How well do first-principles methods describe C13H17Cl2N5O2Pt (P-1)?

### Volume
| source | value | notes |
|---|---|---|
| expt. | 11.02 Å³/atom | 301 K, diffraction |
| r2SCAN+rVV10 | 10.28 Å³/atom | calculated |
| rVV10 | 10.46 Å³/atom | calculated |